tetragonal LuNi2B2C (lutetium nickel borocarbide) (I4/mmm) was studied in hybrid DFT (HSE06), where its lattice constant a equals 3.467 Å and its unit-cell edge length c equals 10.381 Å. As measured, it has a = 3.463 Å (298 K). B3 beryllium telluride (on the r2SCAN structure) was studied in TASK, where its computed smallest direct band-gap energy Eg,dir equals 4.73 eV. In experiments on it, the smallest direct gap is 4.2 eV. cubic Bi12SiO20 (bismuth silicon oxide) (I23) was studied in rVV10, where its volume per atom equals 16.3 Å^3/atom. In the lab, Bi12SiO20 (I23) shows a volume of 15.63 Å³/atom (diffraction). MnP-type nickel monosilicide (Pnma) was studied in r²SCAN+rVV10, where its cohesive energy equals 5.35 eV per atom. Within r²SCAN+U, harmonic, monoclinic Li3NiCoMnO6 (C2) (remark: with Born charges and ε∞ in PBEsol+U) is found to have a top Γ-point phonon frequency ν_max with the long-range dipole-dipole (LO-TO) correction of 663 cm-1. PdCrO2 (R-3m) was studied in BEEF-vdW (remark: in its own antiferromagnetic order), where its magnetic moment equals 0.00 μB/atom. tetragonal Th3Si2 (P4/mbm) was studied in HSEsol, where its magnetic moment equals 0.00 μB/atom. rhombohedral B6P (boron subphosphide) (R-3m) was studied in RPBE, where its longitudinal acoustic velocity (vL) equals 13.2 km s⁻¹, its shear-wave speed equals 8.58 km s⁻¹ and its T_Debye equals 1349 K. Experimentally, it has a Debye temperature of 1160 K (boron carbide type, from elastic constants, sound velocities).